In2GaAlP4 [Cm] (biaxially strained by -3% in the (001) plane) was studied in r²SCAN, where its V/N equals 22 Å³/atom.

Within GFN1-xTB (tight binding), Sn2Si3 [Cm] (biaxially strained by -2% in the (001) plane) is found to have a V/N of 25 Å³/atom.

HfSnO4 [P-4m2] was studied in SCAN, where its V/N equals 11 Å³/atom.

Within PBEsol, NaSnP [P4/nmm] is found to have a V/N of 26 Å³/atom.

Within PBEsol, CoPt2NiSi2 [R3m] (at 5 GPa) is found to have a V/N of 13 Å³/atom.

Fe3PdN [Pm-3m] (+2.4% biaxial strain in the (001) plane) was studied in BLYP, where its V/N equals 12 Å³/atom.

Within PET-MAD-S 1.6 (machine-learned potential), K2SnBr6 [P4/mnc] is found to have a V/N of 33 Å³/atom.

H12CuPbN2O6 [P-1] was studied in rev-vdW-DF2, where its V/N equals 8 Å³/atom.

LiNbO3-type MnTiO3 was studied in PET-OMat-S (machine-learned potential), where its V/N equals 11 Å³/atom. Experimentally, MnTiO3 (R-3) has a volume of 10.89 Å³/atom (diffraction).

Within PBEsol, Zn4Se3S [P-43m] is found to have a V/N of 22 Å³/atom.

Sc2InAl3Mg3O12 [Cm] was studied in SevenNet-0 (machine-learned potential), where its V/N equals 11 Å³/atom.

Heusler FeCo2In [Fm-3m] (-1.5% biaxial strain in the (001) plane) was studied in PET-OMat-S (machine-learned potential), where its V/N equals 13 Å³/atom. Experiment gives unstrained FeCo2In (Fm-3m) a volume of 11.67 Å³/atom (diffraction).

Within SevenNet-0 (machine-learned potential), LaLuAl2O6 [R32] is found to have a V/N of 11 Å³/atom.

CoAgCu6 [P4/mmm] (biaxially strained by -2% in the (001) plane) was studied in EAM (force field), where its V/N equals 12 Å³/atom.

Mg3Zn2O5 [C2/m] (biaxially strained by -0.8% in the (001) plane) was studied in PBE, where its V/N equals 10 Å³/atom.

Within CHGNet 0.3.0 (machine-learned potential), Si2GeO6 [C222] (biaxially strained by +3% in the (100) plane) is found to have a V/N of 15 Å³/atom.

Within MACE-MPA-0 (machine-learned potential), TaNbMo2Ni12 [Pmm2] is found to have a V/N of 12 Å³/atom.

RbAlO2 [Fd-3m] was studied in PBE, where its V/N equals 17 Å³/atom. Experimentally, RbAlO2 (Fd-3m) has a volume of 15.47 Å³/atom (diffraction).

Within MEAM (force field), Si3C2 [Cm] (+0.8% uniaxial strain along [010]) (remark: doubtful: it relaxed to a cell whose proportions differ from the given one's by over 8%) is found to have a V/N of 12 Å³/atom.

Within r²SCAN, In4AlP2Sb3 [Imm2] (biaxially strained by +0.5% in the (001) plane) is found to have a V/N of 30 Å³/atom.

Co3NiSi8 [C2/m] (biaxially strained by -1% in the (001) plane) was studied in GFN1-xTB (tight binding), where its V/N equals 14 Å³/atom.

SiPb [I-4m2] was studied in PBE, where its V/N equals 25 Å³/atom.

Within MACE-MPA-0 (machine-learned potential), InFe2GaO6 [P-3m1] (biaxially strained by +0.75% in the (10-10) plane) is found to have a V/N of 12 Å³/atom.

RuNi2Ge6 [P-3m1] was studied in PBE, where its V/N equals 16 Å³/atom.

Within r²SCAN, SnSi3C4 [Amm2] (uniaxial [001] strain of +4.5%) is found to have a V/N of 12 Å³/atom.

Within PBE, SrPd2Sb2 [I4/mmm] (at 8 GPa) is found to have a V/N of 23 Å³/atom.

Within r2SCAN+D3(BJ), CdZnSe2 [R3m] is found to have a V/N of 25 Å³/atom.

Cs2AgInCl6 double perovskite (biaxially strained by +4.5% in the (001) plane) was studied in PET-OMAD-S (machine-learned potential), where its V/N equals 30 Å³/atom. In experiments on unstrained Cs2AgInCl6 (Fm-3m), the volume is 28.68 Å³/atom (213 K, diffraction).

Within LDA, GeSi2C2 [R3m] is found to have a V/N of 12 Å³/atom.

InAl2Sb3 [P3m1] was studied in WC, where its V/N equals 31 Å³/atom.

Within r²SCAN, Fe3Al [Fm-3m] (at 5 GPa) (remark: doubtful) is found to have a V/N of 12 Å³/atom.

Within GFN1-xTB (tight binding), MoSSe [P63mc] (remark: doubtful: it relaxed to a cell whose proportions differ from the given one's by over 8%) is found to have a V/N of 19 Å³/atom.